Q: What does r²SCAN+D3(BJ) give for P substituting for S (next to 2 Mo and 1 W) in W2TiMoS8 [Pmm2] (1 in 32)?
A: The lattice parameter a is 3.201 angstrom, the cell parameter along the b axis is 12.15 angstrom, the lattice parameter c is 5.589 angstrom, the mean distance between the dopant and its 3 nearest neighbours is 2.410 angstrom and the relative variation of the volume per atom is -0.098 %.

Q: What does TM give for a P_{Se} center (site 4 of 6) in ZrSn4S4Se6 [P3m1] (on 1 of 18 sublattice sites) (remark: doubtful: the moment doesn't fit the electron count, so bands are partly filled on this k-mesh)?
A: The total spin moment per cell is 0.760 μB and the maximum local spin moment is 0.108 μB.

Q: What does DFT-HSE06 give for a neutral N vacancy (site 2 of 4) in Y4Sc3InN8 [P2/m] (32-atom cell)?
A: The computed largest spacing between adjacent energy levels near the Fermi level is 0.724 eV and the computed ε(lowest unoccupied) − ε(highest occupied) is 0.000 eV.

Task: estimate the HSE06+D3(BJ) result for a neutral In vacancy (next to 1 Ga and 3 Te) in InGaSeTe [R3m] (32-atom cell).
Answer: computed ε(lowest unoccupied) − ε(highest occupied) 0.000 eV

Task: estimate the DFT-HSE06 result for a Zn_{Ag} center in Au6Ag [P4/mmm] (on 1 of 4 sublattice sites) (remark: doubtful: it includes the strain energy of another functional's geometry).
Answer: substitution energy -0.47 eV

Task: estimate the TM result for Ba2PdGa2 [C2/m].
Answer: electronic DOS in a window of about ±0.2 eV centered on the Fermi energy 0.760 states/eV per atom

Q: What does DFT-PBEsol give for a (11-20)-oriented RuCo5Ni surface [R3m] (5.0-Å-thick slab)?
A: The vacuum work function is 4.53 eV.

Q: What does DFT-PBEsol give for a Sn_{Ge}^0 center (site 14 of 15) in SnGe15 [Cm] (Sn-rich case, periodic cell with 48 atoms) (remark: doubtful: it relaxed to a cell whose proportions differ from the given one's by over 8%)?
A: The E_f is 0.20 eV.

Task: estimate the DFT-r2SCAN result for a (001)-oriented Ti4Pd4Au3 surface [I4/mmm] (15.7-Å-thick slab).
Answer: surface energy σ 2.05 J/m²

Task: estimate the DFT (LDA) result for a Pb_{Sn} center (site 2 of 3) in Sn3Si13 [Pm] (on 1 of 6 sublattice sites) (remark: doubtful: it includes the strain energy of another functional's geometry).
Answer: substitution energy 0.56 eV

Task: estimate the PET-OMAD-S (machine-learned potential) result for a Nb_{Ru}^0 center in Nb2MoRu [P4/mmm] (32-atom simulation cell, with respect to the elemental phases).
Answer: E_f 0.52 eV

Task: estimate the DFT-r2SCAN result for a v_{Zn}^0 center in Mg4Zn3O7 [R3] (supercell of 28 atoms).
Answer: total spin moment per cell 2 μB and maximum local spin moment 0.232 μB

Task: estimate the DFT-PBEsol result for FeCo4Ni7 [P-1].
Answer: longitudinal sound velocity v_l (polycrystalline) 6.435 km s⁻¹, S-wave velocity of the polycrystalline material 3.516 km s⁻¹ and Θ_D (elastic) 533.7 K

Task: estimate the DFT-HSE06 result for InAl3N4 [P2_1].
Answer: computed largest spacing between adjacent energy levels near the Fermi level 3.808 eV and computed ε(lowest unoccupied) − ε(highest occupied) 3.808 eV

Task: estimate the DFT-HSE06 result for Cs5HF4 [I4/m].
Answer: computed largest spacing between adjacent energy levels near the Fermi level 4.388 eV and computed ε(lowest unoccupied) − ε(highest occupied) 4.388 eV

Task: estimate the SOGGA11 result for Mo3WS6 [Pm].
Answer: volume per atom 16.0 Å3/atom

Q: What does DFT-PBEsol give for the (11-20) surface of BaNi3 [R-3m] (6.1 Å film)?
A: The net spin moment is 0.30 μB/atom.

Q: What does DFT-PBEsol give for a Zn_{Ni} center in MnPdNiAu [I-4m2] (on 1 of 8 sublattice sites)?
A: The electronic DOS in a window of about ±0.4 eV centered on the Fermi energy is 0.809 states/eV per atom, the spin polarisation near the Fermi level is 1.09 %, the total spin moment per cell is 0.330 μB and the maximum local spin moment is 3.748 μB.

In the lab, VPd3 (I4/mmm) shows a bulk modulus of 180.3 GPa (ultrasonic sound velocities at 10 MHz).
Task: estimate the SevenNet-l3i5 (machine-learned potential) result for VPd3 [Pm-3m].
Answer: bulk modulus B 178 GPa

Task: estimate the DFT-PBEsol result for a neutral P vacancy in MnNi5P [P4/mmm] (28-atom cell).
Answer: electronic DOS in a window of about ±0.4 eV centered on the Fermi energy 1.089 states/eV per atom, spin polarisation near the Fermi level 25.47 %, total spin moment per cell 14.86 μB and maximum local spin moment 3.161 μB

Task: estimate the PET-OMat-S (machine-learned potential) result for HfZrTi2Pd2 [I4/mmm].
Answer: S-wave velocity of the polycrystalline material 2.329 km s⁻¹ and Θ_D (elastic) 296.6 K

Task: estimate the DFT-HSE06 result for a Ni_{Cu}^0 center in Ti2Ni3Cu3 [R32] (supercell of 32 atoms).
Answer: electronic DOS in a window of about ±0.4 eV centered on the Fermi energy 0.354 states/eV per atom

Task: estimate the DFT-HSE06 result for CdHgSSe [Cm].
Answer: computed largest spacing between adjacent energy levels near the Fermi level 0.808 eV and computed ε(lowest unoccupied) − ε(highest occupied) 0.808 eV

Q: What does PBEsol+D3(BJ) give for a (001)-oriented KBH4 surface [P4_2/nmc] (13.0-Å-thick slab)?
A: The computed minimum direct band gap is 5.895 eV.